Computed values

Formula  Space group  Case  Theory  Remark  Result  lab value
a parallel bilayer of WSe2 in AbA AbA stacking  -  under a vertical pressure of 1 GPa, sites lettered from the bottom, anions in capitals  HSE06-D3(BJ) on r2SCAN+rVV10 geometries  not checked against measurements; sensitive to the layer spacing, which this method didn't relax  stacking energy (enthalpy) relative to AbA BcB 176.18 meV per unit cell  -
*HCOO → *CO2 + *H over Mo(321)  -  -  rev-vdW-DF2  this method missed its lab check  activation energy (Ea) relative to the adsorbed reactant state 0.77 eV  -
AlN  -  sodium at the aluminum position (Na_{Al}), -2 charge state, 1 × 10²⁰ defects per cm³, excluding phonon scattering by free carriers  HSE06 (partly with r2SCAN force constants) + T-matrix and Boltzmann transport  the same calculation in r2SCAN missed its lab check on dopants that give free carriers; the defect's scattering is probably a little low  average phonon-defect scattering rate at 2 THz 0.52 ns⁻¹; average phonon-defect scattering rate at 3 THz 3.0 ns⁻¹; average phonon-defect scattering rate at 4 THz 13 ns⁻¹; average phonon-defect scattering rate at 6 THz 180 ns⁻¹; average phonon-defect scattering rate at 8 THz 110 ns⁻¹; average phonon-defect scattering rate at 12 THz 110 ns⁻¹  -
interstitial O in amorphous InGaZnO4 (cooled at 3 K/ps)  -  at a site where it rests at charge 0 as a peroxide ion, with O bonded to Zn at 1.97 Å, Ga at 2.11 Å, In at 2.29 Å, and O bonded to Zn at 2.08 Å, Zn at 2.14 Å  HSE06 (relaxed in HSE06)  a learned potential made the glass; not checked against measurements, and a related check on crystals missed; one site in one model; includes a lasting rearrangement of the glass  charge-state transition level (0/1-) under the CBM 0.85 eV; charge-state transition level (0/2-) referenced to the VBM 1.60 eV; charge-state transition level (0/1-) referenced to the VBM 1.81 eV  -
gaseous BH2Br  -  name: bromoborane  ωB97M-V//ωB97X-D3(BJ)  -  Br 4p component of the MO emptied upon vertical ionization 83 %; H 1s component of the MO emptied upon vertical ionization 14 %; RMS radius of the orbital vacated by vertical ionization 1.6 Å  -
an extra O atom in amorphous Ti42Si8N50  -  mean over cells, most stable site half filled in equilibrium with ideal triplet O2 gas  PBEsol on rescaled r2SCAN geometries  not checked against measurements; a learned potential made the glass  log₁₀ P (gas pressure P in bar) at 25 °C -138.7; log₁₀ P (gas pressure P in bar) at 100 °C -108.9; log₁₀ P (gas pressure P in bar) at 400 °C -56.2  -
P in place of Ti at the (011) twin boundary in C54-phase TiSi2  -  0.88 solutes/nm², a < b < c setting  PBEsol  not checked against measurements  segregation energy at the most favorable site relative to the corresponding bulk TiSi2 site, negative if segregating -0.87 eV  -
ZrO2 + 6.25 at.% Sc (cation basis), orthorhombic Pbca, antipolar, with 1.56% of O sites empty to balance the dopant charge  -  stress-free, Zr30Sc2O63 SQS supercell, one configuration  r2SCAN  not checked against measurements  shortest lattice parameter of the pseudocubic cell 5.046 Å; intermediate pseudocubic lattice constant 5.108 Å; longest cell edge in the pseudocubic setting 5.260 Å  -
Mg single atom on free-standing 1L h-BN with a four-atom vacancy cluster (one N plus three neighbours) whose 6 rim atoms are substituted by O  -  -  rev-vdW-DF2 on r2SCAN+rVV10 geometries  the same calculation in r2SCAN+rVV10 missed its lab check  E_sheet + E_free atom − E_sheet+atom at the most stable site 0.20 eV; lowest-energy-site energy with respect to an adatom on the pristine monolayer -0.05 eV  -
β-Si3N4(0001) (NH2: 6.0 nm⁻², NH: 6.0 nm⁻²)  -  loss peak (mostly the antisymmetric N-H stretch of weakly hydrogen-bonded NH2 bonded to Si) in the infrared difference spectrum (after less before, reacting groups only, field normal to the surface, 20 cm-1 line width) of the step N-H* + Hf(NMe2)4 → N-Hf(NMe2)3* + HNMe2, cell area 1.5 nm²  r2SCAN+rVV10  not checked against measurements; the product may have lower forms  infrared (IR) absorption intensity lost per simulation cell, as for one line of the same height 18 km/mol  -
Cl atom transfer from adsorbed Si2Cl6 to the Si-terminated CoSi2(111) surface, leaving SiCl2SiCl3*  -  -  optB88-vdW//rev-vdW-DF2  not checked against measurements  ΔEr (each adsorbed species calculated separately) -0.78 eV  -
amorphous indium gallium zinc oxide with an atomic ratio of In:Ga:Zn = 4:2:3  -  In atom (bonded to 5 O at 2.09 to 2.18 Å), pristine structure from quench run 1  HSE06 on r2SCAN geometries  such values missed their lab check, which had only other elements; a learned potential made the glass  quadrupole coupling constant C_Q of ¹¹⁵In 213 MHz  -
rutile TiO2  -  (100) film clamped to the lattice of RhO2, space group Pnn2, the ideal rutile cell's axes  r2SCAN+rVV10  not checked against measurements  lattice parameter a 4.565 Å; cell length b 4.472 Å; c lattice parameter 3.085 Å; Vf.u. 31.49 Å3  -
an isolated pair of neutral Na and Y atoms  -  lowest electronic state found, spin-unrestricted  scalar-relativistic r2SCAN  -  net unpaired electron count at an internuclear distance of 0.2 Å 0.00; net unpaired electron count at an internuclear distance of 0.25 Å 0.00; net unpaired electron count at an internuclear distance of 0.3 Å 0.00; net unpaired electron count at an internuclear distance of 0.35 Å 0.00; net unpaired electron count at an internuclear distance of 0.4 Å 0.00; net unpaired electron count at an internuclear distance of 0.45 Å 0.00  -
clean Cu(111)  -  ordered monolayer of the phosphonic acid C11H23O3P (R-PO(OH)2 → RPO3H* + ½ H2, R = undec-10-enyl), grafting density 5.21 molecules/nm², 2 per simulation cell  r2SCAN+rVV10 on rev-vdW-DF2 geometries  this kind of calculation missed its lab check; such changes were mostly too negative  WF shift vs. uncoated substrate -0.73 eV  -
a-SiO2 slab with 4.1 surface OH per nm²  -  Hf(NO3)4 adsorbed on a full inhibitor layer of acetic acid (bound by AcOH + OH* → C2H3O2* + H2O; 3.4 per nm²), less one molecule per cell,, at a gas pressure of 10 Pa, in a 1.45 nm² simulation cell  transition-state theory on HSE06-D3(BJ)//r2SCAN+rVV10  not checked against measurements; one patch of a glass that a learned potential made; the slab has a lower form; with estimated vibrations  log10 of the fractional coverage of physisorbed or chemisorbed intact molecules in equilibrium with the gas at 250 °C, not counting reactions -4.1  -
the gas-phase dissociation Si(SiH3)Cl⁻ → Si(SiH3) + Cl⁻  -  -  ωB97M-V//ωB97X-D3(BJ)  not checked against measurements  dissociation energy D_0 2.38 eV  -
H-covered Si(110)  -  reaction Cl(g) + H* → HCl(g) (abstraction by a radical) at a surface Si atom, 1.25 nm² cell  HSE06-D3(BJ)//r2SCAN+rVV10  not checked against measurements  ΔE_rxn from the separated reactants to the separated products -1.12 eV; energy of the adsorbed products relative to the separated reactants, before desorption -1.38 eV; desorption energy of the gaseous product 0.26 eV  -
H-atom loss from the weakly bound gas-phase complex AlH3(PH3)⁻ to give AlH2(PH3)⁻  -  -  ωB97M-V//ωB97X-D3(BJ)  not checked against measurements  dissociation energy D_0 2.90 eV  -
the gas-phase reaction Sn(GeH3)Cl3 → SnCl3 + GeH3  -  -  a collision-limit estimate on ωB97M-V//PBE0-D3(BJ)  not checked against measurements  maximum possible log10 k∞ at 200 °C, k∞ in s⁻¹ -9.5; maximum possible log10 k∞ at 300 °C, k∞ in s⁻¹ -4.6; maximum possible log10 k∞ at 400 °C, k∞ in s⁻¹ -1.2  -
ZnTe  F-43m  Y on Zn's site  DD-RSH-CAM  the carriers may be the host's own; this method missed its lab check  maximum stable charge state 1 e  -
single Sr adatom on a free-standing pristine 1T-ZrS2 monolayer  -  -  HSE06+rVV10 on r2SCAN+rVV10 geometries  not checked against measurements; may not be converged; assumes that the spin changes freely  trans-sheet penetration energy barrier measured from the as-landed position 5.53 eV  -
gas-phase reaction RuCp2 + SiH(OSiH3)3 → RuHCp + Si(OSiH3)3(cyclo[CHCHCHCHCH])  -  second reactant: a molecular model of a hydride; surface modeled: silica  ωB97X-D3(BJ)  -  length of the reacting Ru–C bond in the first reactant 2.17 Å; Mayer bond order of the reacting Ru-C bond in the first reactant 2.44; Hirshfeld charge q_Ru in reactant 1 0.30 e; separation between the Si and H atoms of the second reactant's reacting bond 1.47 Å; Mayer's bond order for the reacting silicon-hydrogen bond in the second-listed reactant 0.97; Hirshfeld partial charge on Si at the reaction site of the second reactant 0.56 e  -
iron–iridium neutral-atom pair in isolation  -  head-on approach along the lowest potential curve found, at the stated c.m. energy  scalar-relativistic ωB97M-V  not checked against measurements; lacks spin-orbit coupling, which matters here  apsis of the collision at 1 eV 1.749 Å; apsis of the collision at 3 eV 1.660 Å; apsis of the collision at 10 eV 1.490 Å; apsis of the collision at 30 eV 1.287 Å; apsis of the collision at 100 eV 1.062 Å  -
amorphous In-Ga oxide (In:Ga = 1:5)  -  O atom (bonded to 3 Ga at 1.87 to 1.92 Å), defect-free, quenched sample 2  HSE06 on r2SCAN geometries  such values missed their lab check; a learned potential made the glass  C_Q(¹⁷O) 7.16 MHz  -
α-Al2O3  R-3c, No. 167  complex of magnesium at the aluminum position and fluorine at the oxygen position (Mg_{Al}–F_{O}), global-minimum configuration found for each charge state  HSEsol  the supercell may bias an open shell's anisotropy; not checked against measurements  change in formation energy per unit tensile biaxial strain in the (001) plane for charge state +1 with the Fermi level at the valence band maximum -82 meV/%; minimum ∂E_form/∂ε over orientations, uniaxial tension along [100] with lateral relaxation, charge state +1, Fermi level at Ev -47 meV/%; upper limit over orientations of the formation energy vs. tensile strain slope, uniaxial stress along [100], charge +1, Fermi energy at the valence band edge -2 meV/%  -
antipolar orthorhombic (Pbca) ZrO2 with Ga on 3.12% of the cation sites and Nb on 3.12% of the cation sites  -  stress-free, one quasi-random Zr30GaNbO64 cell  HSE06 on r2SCAN+rVV10 geometries  not checked against measurements  HOMO energy relative to the polar Pca2_1 phase, anion-aligned -0.09 eV; ΔE_CBM vs polar Pca21 phase (anion alignment) -0.02 eV  -
BuNH2 adsorbed on 4H-SiC(0001), with one OH on each top Si atom  -  non-dissociative adsorption, θ = 1.02 nm⁻²  r2SCAN+rVV10  not checked against measurements; an idealized termination  adsorption energy, negative when adsorption is favourable -0.75 eV  -
Hf6NiSb2  P-62m, No. 189  -  r2SCAN  -  lattice parameter a 7.671 Å; c lattice constant 3.618 Å  a = 7.656, c = 3.621 Å (single crystal, single-crystal X-ray diffraction)
the gas-phase reaction CoCp(chd) + NH3 → Co(NH2)(chd) + CpH  -  chd: 1,3-cyclohexadiene  transition-state theory on r2SCAN-D4//PBE0-D3(BJ)  not checked against measurements; the saddle lies below the separated products; a ground state's spin is unsure; the products need a change of spin; the barrier from the reactants' complex may be much higher  log10 of the effective first-order rate constant in s⁻¹ for 100 Pa of coreactant at 200 °C -17.0; log10 of the effective first-order rate constant in s⁻¹ for 100 Pa of coreactant at 300 °C -13.6; log10 of the effective first-order rate constant in s⁻¹ for 100 Pa of coreactant at 400 °C -11.1  -
the gas-phase reaction BCl3 + NH3 → BCl2(NH2) + HCl  -  -  transition-state theory on ωB97M(2)//PBE0-D3(BJ)  not checked against measurements; the barrier from the reactants' complex may be much higher  log10 of the effective first-order rate constant in s⁻¹ for 100 Pa of coreactant at 200 °C 0.2; log10 of the effective first-order rate constant in s⁻¹ for 100 Pa of coreactant at 300 °C 0.7; log10 of the effective first-order rate constant in s⁻¹ for 100 Pa of coreactant at 400 °C 1.0  -
the reaction HCN* → CN* + H* on Si-terminated IrSi(011) (axes b < a < c)  -  -  RPBE//rev-vdW-DF2  not checked against measurements  ΔEr (each adsorbed species calculated separately) 0.10 eV  -